Calculated properties

revPBE0 run on MgAl4O7 (C2/c), neutral aluminum interstitial (Al_i), 48-atom cell finished: calculated widest gap near the Fermi level = 2.325 eV, calculated gap between filled and empty levels = 2.302 eV, net spin moment of the cell = 1 μB, largest spin moment on one atom = 0.091 μB
AM05 run on In3Ga2P4As (Cm), neutral copper interstitial (Cu_i), 30-atom cell finished: calculated widest gap near the Fermi level = 0.487 eV, calculated gap between filled and empty levels = 0.000 eV
DD-RSH-CAM run on α-SnF2 (C2/c), neutral H interstitial, 48-atom cell finished: calculated widest gap near the Fermi level = 2.483 eV, calculated gap between filled and empty levels = 2.217 eV, net spin moment of the cell = 1 μB, largest spin moment on one atom = 0.118 μB
HSE06 run on Mg4SnSiO8 (P3m1) finished: calculated widest gap near the Fermi level = 4.808 eV, calculated gap between filled and empty levels = 4.808 eV
HISS run on cubic HfV2O7 (Pa-3), indium atom occupying a hafnium lattice site (In_Hf), 1 in 4 finished: calculated widest gap near the Fermi level = 4.752 eV, calculated gap between filled and empty levels = 0.000 eV, net spin moment of the cell = 1 μB, largest spin moment on one atom = 0.082 μB
HSE06 run on Ba2LaRuO6 (R-3), neutral vacant oxygen site (Va_O), 30-atom cell (remark: not the ground state; doubtful) finished: calculated widest gap near the Fermi level = 0.370 eV
PBEsol run on GaAl5P5As (Pm), silicon atom occupying a phosphorus lattice site (Si_P) (site 1 of 5), 1 in 10 finished: calculated widest gap near the Fermi level = 0.873 eV, calculated gap between filled and empty levels = 0.000 eV
TASK run on Cd3HgS4 (P1), neutral Cd vacancy (site 6 of 6), 32-atom cell finished: calculated widest gap near the Fermi level = 2.039 eV, calculated gap between filled and empty levels = 0.000 eV
BEEF-vdW run on Ni2SiO4 (Fd-3m), C substituting for Ni, 1 in 16 finished: calculated widest gap near the Fermi level = 0.681 eV, calculated gap between filled and empty levels = 0.681 eV
HSE06 run on Sr3GeO5 (I4/mcm), tin atom occupying a germanium lattice site (Sn_Ge), 1 in 4 finished: calculated widest gap near the Fermi level = 3.644 eV, calculated gap between filled and empty levels = 3.644 eV
DD-RSH-CAM+SOC run on Sr5Cu2O8 (I4/mmm), Pb substituting for Sr (site 2 of 2), 1 in 15 finished: calculated widest gap near the Fermi level = 2.885 eV, calculated gap between filled and empty levels = 2.885 eV
TPSSh run on BaCrO4 (I41/amd), Sr substituting for Ba, 1 in 6 finished: calculated widest gap near the Fermi level = 3.319 eV, calculated gap between filled and empty levels = 3.319 eV; vs experiment: undoped BaCrO4 (Pnma): band gap 2.63 eV
HISS run on Ba3Tm2O5Cl2 (I4/mmm) (remark: doubtful) finished: calculated widest gap near the Fermi level = 5.721 eV
PBEsol run on delafossite CuAlO2 (R-3m), bromine atom occupying an oxygen lattice site (Br_O), 1 in 14 finished: calculated widest gap near the Fermi level = 0.737 eV, calculated gap between filled and empty levels = 0.000 eV
HSE06 run on stillwellite-type BaBPO5 finished: calculated widest gap near the Fermi level = 7.570 eV, calculated gap between filled and empty levels = 7.570 eV
WC run on BaZrO3 (I4/mcm) finished: calculated widest gap near the Fermi level = 3.161 eV, calculated gap between filled and empty levels = 3.161 eV; vs experiment: BaZrO3 (cubic perovskite, Pm-3m): band gap 5.3 eV
DD-r2SCANH run on monoclinic ZnMoO4, bromine atom occupying an oxygen lattice site (Br_O) (2-fold site), 1 in 16 finished: calculated widest gap near the Fermi level = 2.806 eV, calculated gap between filled and empty levels = 2.806 eV, net spin moment of the cell = 1 μB, largest spin moment on one atom = 0.497 μB; vs experiment: undoped ZnMoO4 (wolframite, P2/c): band gap 3.22 eV
HSE06 run on La4Ti3O12 (R-3), phosphorus atom occupying an oxygen lattice site (P_O) (4-fold site), 1 in 24 finished: calculated widest gap near the Fermi level = 1.276 eV, calculated gap between filled and empty levels = 1.276 eV, net spin moment of the cell = 1 μB, largest spin moment on one atom = 0.542 μB; vs experiment: undoped La4Ti3O12 (R-3): band gap 3.9 eV (powder, diffuse reflectance)
HSE06 run on Ca3SiO5 (P63mc), Al substituting for Si, 1 in 4 finished: calculated widest gap near the Fermi level = 4.040 eV, calculated gap between filled and empty levels = 0.000 eV
HSE06 run on orthorhombic PbZrO3, titanium atom occupying a zirconium lattice site (Ti_Zr), 1 in 8 finished: calculated widest gap near the Fermi level = 3.896 eV, calculated gap between filled and empty levels = 3.896 eV
HSE06 run on Cd3Zn4S4Se3 (R3m) finished: calculated widest gap near the Fermi level = 1.761 eV, calculated gap between filled and empty levels = 1.761 eV
MS0 run on Rb19BaCu4Sb8 (Cm) (remark: doubtful: the moment doesn't fit the electron count, so bands are partly filled on this k-mesh) finished: calculated widest gap near the Fermi level = 1.101 eV, calculated gap between filled and empty levels = 0.000 eV
rMS-RPBEl run on Na2ThF6 (P321) finished: calculated widest gap near the Fermi level = 7.005 eV, calculated gap between filled and empty levels = 7.005 eV
HSE06 run on KTaN2 (I-42d), neutral vacant tantalum site (Va_Ta), 32-atom cell finished: calculated widest gap near the Fermi level = 1.750 eV, calculated gap between filled and empty levels = 0.000 eV, net spin moment of the cell = 5 μB, largest spin moment on one atom = 0.669 μB; vs experiment: undoped KTaN2 (Pbca): band gap 2.5 eV (powder, diffuse reflectance)
r2SCAN run on Al4ZrTiO10 (Amm2), neutral vacant oxygen site (Va_O) (next to 2 Al and 2 Zr), 48-atom cell finished: calculated widest gap near the Fermi level = 2.459 eV, calculated gap between filled and empty levels = 1.122 eV
r2SCAN0 run on SnGe3SeTe3 (Pm), lead atom occupying a tin lattice site (Pb_Sn), 1 in 4 finished: calculated widest gap near the Fermi level = 1.428 eV, calculated gap between filled and empty levels = 1.428 eV
HSE06 run on Ba3NiSb2O9 (P-3m1) finished: calculated widest gap near the Fermi level = 1.995 eV, calculated gap between filled and empty levels = 1.995 eV, largest spin moment on one atom = 1.759 μB
r2SCAN+rVV10 run on 2H β-GaSe finished: calculated widest gap near the Fermi level = 1.464 eV, calculated gap between filled and empty levels = 1.464 eV; vs experiment: band gap 2.0 eV
HSE12 run on HfVO4 (C2/m), sulfur atom occupying an oxygen lattice site (S_O) (site 1 of 4), 1 in 24 finished: calculated widest gap near the Fermi level = 3.595 eV, calculated gap between filled and empty levels = 3.595 eV, net spin moment of the cell = 6 μB, largest spin moment on one atom = 0.802 μB
CAM-B3LYP run on Al2B4N5P (P1), carbon atom occupying a nitrogen lattice site (C_N) (site 2 of 3), 1 in 15 (remark: doubtful: the moment doesn't fit the electron count, so bands are partly filled on this k-mesh) finished: calculated widest gap near the Fermi level = 2.617 eV, calculated gap between filled and empty levels = 0.000 eV, net spin moment of the cell = 0.750 μB, largest spin moment on one atom = 0.284 μB
HSE06 run on Pt2AgSe4 (P2/m) finished: calculated widest gap near the Fermi level = 0.691 eV, calculated gap between filled and empty levels = 0.691 eV
HSE06 run on pyrochlore In2Si2O7, iron atom occupying an indium lattice site (Fe_In), 1 in 8 finished: calculated widest gap near the Fermi level = 2.660 eV, calculated gap between filled and empty levels = 2.660 eV, net spin moment of the cell = 5 μB, largest spin moment on one atom = 4.218 μB